r2SCAN+rVV10 run on NbVS2Se2 in P-3m1, spins alternating (0001) planes finished: volume = 20 Å³ per atom
PET-OMat-S (machine-learned potential) run on orthorhombic CeFeGa2 in Cmcm finished: bulk modulus = 73 GPa
DFT (r2SCAN) run on cubic Mg2Si finished: volume = 21 Å³ per atom [experiment: volume 21.22 Å³/atom (diffraction)]
MACE-MPA-0 (machine-learned potential) run on Ni2In-type MnFeGe in P6_3/mmc, +2% uniaxial strain along [1-100] finished: energy relative to the unstrained cell = 1.945 meV/atom, uniaxial stress, positive in tension = 2.265 GPa